DFT (PBEsol) run on PbSnNF, ultrathin sheet, in-plane ε_xx = ε_yy = +1.2% (remark: doubtful) finished: E_vac − E_VBM = 5.0 eV
MACE-MPA-0 (machine-learned potential) run on In3Ga3P2As4 [Pm] finished: V/N = 26 Å3/atom
DFT (PBE) run on SiC [Cm] finished: V/N = 11 Å3/atom; vs measured: SiC (R3m): volume = 10.35 Å³/atom (diffraction)
r2SCAN+rVV10 run on molybdenum monoarsenide (MoAs) [I41md], biaxially strained by -1% in the (001) plane finished: calculated bandgap = 0.0 eV